1. As2Ba2FIn(0 0 1) surface [I-42d, no. 122]: r2SCAN+rVV10 surface energy per unit area 0.6 J/m2
2. B2O7Ti2(1 3 4) surface [C2/c, no. 15]: r2SCAN meta-GGA surface energy per unit area 0.7 J/m2
3. gamma-InSe [R3m], neutral In vacancy, In-rich: r2SCAN+rVV10 E_f 2.5 eV
4. ScNi4Ge2 (scandium nickel germanide) [P42/mnm, no. 136]: r2SCAN meta-GGA mass per unit volume 7.64 g/cm^3, ΔE vs. competing phases 24 meV/atom, cohesive energy Ec 4.83 eV atom⁻¹, electronic density of states at the Fermi level N(EF) 0.89 per eV per atom
5. Pb2Os2O7 (lead osmium oxide) [Fd-3m, no. 227], (1 1 1) face: r2SCAN meta-GGA work function 4.3 eV
6. AsO2 (arsenic dioxide) [P21, no. 4]: HSE06 hybrid DFT calculated Eg (direct) 5.41 eV, calculated electronic band gap Eg with SOC included 5.33 eV
7. Al2SiTe [I-42d, no. 122]: HSE06+D3 calculated band gap 1.5 eV
8. TlTe2 (thallium telluride) [Pnnm, no. 58]: r2SCAN+rVV10 net magnetization 0.0 μB per atom
9. NiSiP [P213]: r2SCAN meta-GGA mass per unit volume 4.67 g/cm^3, ΔE vs. competing phases 269 meV/atom, cohesive energy Ec 4.37 eV atom⁻¹, electronic density of states at the Fermi level N(EF) 0.59 per eV per atom
10. intermetallic CoPt2Cu [R-3m, no. 166]: r2SCAN meta-GGA maximum atomic magnetic moment μ_max 2.12 μB, volume magnetization μ0M 0.52 T, abs((N_↑ − N_↓)/(N_↑ + N_↓)) at EF 52 %, E(lowest non-FM order) − E(FM) 23 meV per magnetic atom
11. WNi3 [I4/mmm]: r2SCAN meta-GGA formation energy from the elements 0.0 eV atom⁻¹
12. Al2Cl12Ga2HgS16Zn15 [P-4, no. 81]: HSE06 hybrid DFT calculated band gap 3.2 eV
13. Ti3O5 (trititanium pentoxide) [Cmcm, no. 63]: r2SCAN meta-GGA volume per atom 12 Å^3/atom; vs experiment: volume 10.77 Å³/atom (diffraction)
14. Rb3LaIrO6 (rubidium lanthanum iridium oxide) [P63/mmc, no. 194]: r2SCAN meta-GGA net magnetization 0.0 μB per atom
15. NiGa16Sn7O40 (nickel gallium tin oxide) [Pmm2, no. 25]: r2SCANh net magnetization 0.0 μB per atom
16. ZrFe4Si2 (zirconium iron silicide) [P42/mnm, no. 136], no spin: r2SCAN meta-GGA mass per unit volume 7.19 g/cm^3, cohesive energy Ec 4.98 eV atom⁻¹, electronic density of states at the Fermi level N(EF) 1.251 per eV per atom; vs experiment: ZrFe4Si2 (P42/mnm): density 6.63 g/cm³
17. O8P2PbSn [P21/c, no. 14]: G₀W₀@r2SCAN quasi-particle gap from single-shot GW 6.94 eV
18. CoZr16Br31 (cobalt zirconium bromide) [R3m, no. 160], (11-20) face: r2SCAN+rVV10 (remark: perhaps lowered by a distortion) surface energy per unit area 0.8 J/m2
19. Ba4PdPt3Si4 (barium palladium platinum silicide) [R3, no. 146]: GGA-PBEsol mass per unit volume 7.75 g/cm^3, ΔE vs. competing phases -1 meV/atom, electronic density of states at the Fermi level N(EF) 0.23 per eV per atom
20. Al5Ba2LiMg2N8(0 1 -1) surface [P-1, no. 2]: r2SCAN meta-GGA ionisation energy I at the semilocal level 2.53 eV, depth of the conduction band minimum below the vacuum level in semilocal DFT -0.32 eV
21. Mg11Al2O2(NH)2(CN2)9Cl2(0001) surface [P-3m1, no. 164]: DD-RSH-CAM, as a correction to r2SCAN+rVV10 (remark: the crystal distorts in a learned potential) DD-RSH-CAM electron affinity 0.09 eV, ionisation energy of the most stable surface (DD-RSH-CAM) 2.39 eV
22. Ge2(CN2)N2 [Pbca]: HSE06 hybrid DFT calculated Eg (direct) 4.75 eV, calculated electronic band gap Eg with SOC included 4.75 eV
23. Ta6PdBiSe (tantalum palladium bismuth selenide) [P4mm, no. 99]: rev-vdW-DF2 net magnetization 0.0 μB per atom
24. P2Ra2S6 [P21/c, no. 14]: r2SCAN meta-GGA volume per atom 27 Å^3/atom
25. CdGeLi2Se4 [Pmn21, no. 31]: r2SCAN+rVV10 formation energy from the elements -0.9 eV atom⁻¹
26. CaY2ZnAl2Hf2O12 [I-42d]: HSEsol calculated band gap 6.1 eV
27. V2W3O14 (vanadium tungsten oxide) [Cm, no. 8]: r2SCAN+D4 formation energy from the elements -2.4 eV atom⁻¹
28. Gd2MgHfO6 (gadolinium magnesium hafnium oxide) [P21/m, no. 11], (1 2 1) face: band alignment (HSE06, as a correction to r2SCAN) (remark: about 1.3 eV more on a face of like energy) barrier height for electron injection from GaAs (HSE06) 2.70 eV
29. BiMgTaO6 [P42nm]: r2SCAN meta-GGA net magnetization 0.0 μB per atom
30. Cu3AuH (copper gold hydride) [Pm-3m, no. 221]: r2SCAN meta-GGA net magnetization 0.0 μB per atom
31. H4Si3O4 [I-42d]: HSE06 hybrid DFT calculated band gap 7.0 eV
32. ThPaN2 (thorium protactinium nitride) [P4/mmm, no. 123]: r2SCAN meta-GGA bulk modulus 206 GPa